When trigonal Te (-0.75% isotropic strain within the (0001) plane) is calculated with SevenNet-l3i5+D3(BJ) (machine-learned potential), the mean atomic volume is 32 Å³/atom. Measurements on unstrained Te (P3121) find a volume of 34.00 Å³/atom (diffraction).

We ran PBE on tetragonal Co3 Ni2 Si10 in I4/mmm, no. 139 (-0.8% isotropic strain within the (110) plane) and found that its out-of-plane strain normal to (110) is 0.985 %.

We ran CHGNet 0.3.0 (machine-learned potential) on hexagonal C1 Si3 Ti5 in P6_3/mcm, no. 193 (+1.5% isotropic strain within the (0001) plane) and found that its mean atomic volume is 14 Å³/atom.

We ran HSE06@PBE on GaAlN2 in Cm (-3.6% biaxial strain in the (100) plane) and found that its calculated VBM–CBM gap is 4.3 eV.

We ran MACE-MPA-0 (machine-learned potential) on Pt2LiIn in P4/mmm (remark: without LO-TO splitting) and found that its top zone-centre optical mode is 338 cm^-1.

We ran PBEsol on Mn2CoNi in P4/mmm and found that its average DOS within approximately ±0.2 eV of the Fermi level is 0.861 states/eV per atom, its mean Fermi velocity ⟨vF⟩ is 2.557 10⁵ m/s, its spin polarisation of the electronic states near the Fermi level is 40.51 % and its largest atomic spin magnetic moment is 3.173 μB.

When tetragonal Co4 Mn5 Ni1 in P4/mmm, no. 123 is calculated with PBE, the average DOS within approximately ±0.2 eV of the Fermi level is 0.797 states/eV per atom, the spin polarisation of the electronic states near the Fermi level is 67.07 % and the largest atomic spin magnetic moment is 3.135 μB.

When trigonal Hf4 S2 Se3 Te3 in P3m1, no. 156 (-1% axial strain in the [1-100] direction) is calculated with LDA, the average DOS within approximately ±0.4 eV of the Fermi level is 0.217 states/eV per atom.